DFT results

Formula & Space group & Case & Theory & Remark & Electron affinity [eV] & measured \\
\hline
alpha-cristobalite-like CO2 & P41212 & (100) surface, 6.1 Å film & DFT-PBEsol & - & 4.5 & - \\
(100) orthorhombic LiNO2 surface & Imm2 & t_film = 9.9 Å & DFT-PBE & - & 3.8 & - \\
(11-20) CuPt-ordered In0.5Ga0.5Sb surface & - & t_film = 8.9 Å & DFT-PBEsol & - & 4.0 & - \\
monoclinic MoSeS & C2/m & freestanding sheet, 2-layer-thick film & DFT (r2SCAN) & - & 4.1 & - \\
monoclinic ordered Cd0.5Zn0.5Cl2 & C2/m & freestanding sheet, 1 monolayer & PBE+D3(BJ) & - & 3.8 & - \\
(010) monoclinic TiSiN2O surface & Cc & t_film = 8.7 Å & DFT-PBEsol & - & 3.4 & - \\
InN & F-43m & (110) surface, 10.7 Å film & RPBE & - & 4.6 & InN (P63mc): electron affinity 5.8 eV (approximate) \\
(11-20) trigonal ordered AlP0.5Sb0.5 surface & P3m1 & t_film = 8.2 Å & HSE06@PBE & - & 3.6 & - \\
rhombohedral ScSbSe2Te & R3m & freestanding sheet, 1 monolayer & PBE+D3(BJ) & doubtful & 5.0 & - \\
(11-20) rhombohedral MgSnAs2 surface & R3m & t_film = 8.7 Å & DFT-PBE & - & 4.5 & - \\
(100) orthorhombic CsCNS surface & Pnma & t_film = 11.9 Å & DFT-PBEsol & - & 1.3 & - \\
(10-10) rhombohedral InAlS3 surface & R-3 & t_film = 5.5 Å & HSE06@PBE & - & 4.3 & - \\
(11-20) CuPt-ordered GaAs0.5Sb0.5 surface & - & t_film = 4.2 Å & DFT (r2SCAN) & - & 3.8 & - \\
(110) cubic ZnTe surface & F-43m & t_film = 10.9 Å & DFT-PBEsol & - & 3.6 & ZnTe (F-43m): electron affinity 3.5 eV (approximate value) \\
(11-20) trigonal ordered Sn0.5Ge0.5 surface & P3m1 & 6.5 Å film with H-terminated surfaces & DFT (LDA) & - & 4.0 & - \\
(11-20) rhombohedral InBNP surface & R3m & t_film = 6.8 Å & DFT-PBE & - & 4.4 & - \\
(001) cubic SnS2 surface & Fd-3m & t_film = 10.4 Å & revTPSS & - & 4.9 & SnS2 (2H polytype, hexagonal layered, P-3m1): electron affinity 4.16 eV (single crystal, (001) face, 300 K, IPES and XPS secondary electron cut-off) \\
ilmenite NaSbO3 & R-3 & (10-11) surface, 9.0 Å film & DFT-PBE & - & 4.4 & - \\
(11-20) trigonal In2GaSbAs2 surface & P3m1 & t_film = 6.6 Å & revPBE+D3(BJ) & - & 4.3 & - \\
(111) cubic CaCl2 surface & Fm-3m & t_film = 7.6 Å & DFT (r2SCAN) & - & 1.8 & - \\
(010) monoclinic ordered AlP0.75As0.25 surface & Cm & t_film = 3.9 Å & hybrid DFT (HSE06) & - & 3.5 & - \\
SnGe2STe2 & Cm & (010) surface, 6.3 Å film & DFT-PBE & - & 4.2 & - \\
trigonal WSeTe & P-3m1 & freestanding sheet, 2-layer-thick film & HSE06@PBE & doubtful & 4.1 & - \\
α-GeSe & Pnma & sheet, 3 layers & DFT-PBE & - & 3.6 & GeSe (Pnma): electron affinity 4.27 eV (ionisation energy less the band gap) \\
(10-10) 2H-SiC surface & - & 16.0 Å film with H-terminated surfaces & hybrid DFT (HSE06) & - & 2.0 & - \\
zinc-blende GaP & F-43m & (110) surface, 21.1 Å film & DFT-PBEsol & - & 4.3 & electron affinity 3.45 eV (single crystal, (110) face, cleaved surface, approximate preliminary value, photoemission) \\
RbInTe2 & - & (101) film, about 8 Å thick, with Au for the outermost Rb & DFT-PBEsol & - & 4.1 & - \\
(001) B1 AlN surface & - & t_film = 16.2 Å & DFT-PBEsol & - & 1.4 & AlN (phase not stated): electron affinity 1.9 eV (clean surface, approximate) \\
(100) orthorhombic ordered Ga0.6Al0.4Sb surface & Imm2 & t_film = 8.7 Å & DFT-PBEsol & - & 4.1 & - \\
(010) rhombohedral ordered Mg0.4Zn0.6Te surface & R3m & t_film = 8.7 Å & PBE+D3 & - & 3.2 & - \\
(100) tetragonal Sr2GaTaO6 surface & I4/m & t_film = 8.3 Å & DFT-PBEsol & - & 2.8 & - \\
PbSnSTe & R3m & (11-20) surface, 8.6 Å film & DFT (r2SCAN) & - & 3.6 & - \\